Crystal  Space group  Case  Theory  Result  experiment
CoIrZrMg  P4/nmm  -  optB86b-vdW+SOC  magnetic moment 0.1 μ_B/atom  -
C4H8N10O8  P-1  at p = 6 GPa  DFT (LDA)  mean atomic volume 8 A^3/atom  C4H8N10O8 (P-1) at ambient pressure: volume = 9.79 Å³/atom (296 K, diffraction)
Sn3C4Si3  Imm2  -  DFT-PBEsol  mean atomic volume 15 A^3/atom  -
Pd2Cr  P21/m  ε_biax = +2.4% in the (001) plane  PET-OMat-S (machine-learned potential)  energy relative to the unstrained structure 7.390 meV/atom; direction-averaged in-plane stress σip (positive for tension) 2.932 GPa  -